HSE06 predicts that CdMnTe2 (space group Cm) has a computed VBM–CBM gap of 2.10 eV. Experimentally, CdMnTe2 (alloy, F-43m) has a band gap of 2.1 eV (293 K, optical absorption edge). HSE06 predicts that trigonal ordered Ba<sub>0.5</sub>Sr<sub>0.5</sub>In<sub>2</sub>O<sub>4</sub> (space group P-31m) has a computed VBM–CBM gap of 2.70 eV. HSE06 predicts that rhombohedral In<sub>6</sub>WO<sub>12</sub> (space group R-3) has a computed VBM–CBM gap of 3.66 eV. HSE12 predicts that NbW2MoS8 (space group P3m1) (-2.4% uniaxial strain along [1-100]) has a computed VBM–CBM gap of 0.00 eV. CAM-B3LYP predicts that C28H14Cl2N4 (space group P-1) (remark: doubtful: the k-mesh, or the interpolation on it, may be too coarse) has a computed VBM–CBM gap of 1.72 eV. HSEsol+SOC predicts that orthorhombic K<sub>2</sub>AgAuS<sub>2</sub> (space group Ama2) has a computed VBM–CBM gap of 0.58 eV. vdW-DF2 predicts that La3BiSe2 (space group P-3m1) has a computed VBM–CBM gap of 0.00 eV. r2SCANh gives triclinic Zn<sub>5</sub>HgTe<sub>6</sub> (space group P1) a computed VBM–CBM gap of 0.98 eV. PBEsol gives rhombohedral PdNi<sub>6</sub> (space group R-3m) (in the unit cell of FeNi<sub>6</sub>) a computed VBM–CBM gap of 0.00 eV. vdW-DF2 predicts that rhombohedral Ba<sub>3</sub>ZnSe<sub>4</sub> (space group R-3c) ([0001] axis strained uniaxially by +0.8%) has a computed VBM–CBM gap of 2.18 eV. HISS gives Hf2FeNi9 (space group P4/mmm) a computed VBM–CBM gap of 0.00 eV. HSE06 gives tetragonal LiLuH<sub>4</sub> (space group I4<sub>1</sub>/a) a computed VBM–CBM gap of 3.75 eV. WC gives tetragonal Mo<sub>2</sub>FeB<sub>2</sub> (space group P4/mbm) (biaxially strained by +2.4% in the (110) plane, cell otherwise fixed) a computed VBM–CBM gap of 0.00 eV. PBEsol gives orthorhombic Ga<sub>6</sub>S<sub>2</sub>OSe<sub>6</sub> (space group Imm2) (in the unit cell of Al<sub>6</sub>S<sub>2</sub>OSe<sub>6</sub>) a computed VBM–CBM gap of 1.57 eV. HSE06 predicts that orthorhombic BaAuSn (space group Pnma) has a computed VBM–CBM gap of 0.00 eV. HSE06 gives hexagonal Mg<sub>2</sub>RuGa (space group P6<sub>3</sub>/mmc) a computed VBM–CBM gap of 0.00 eV.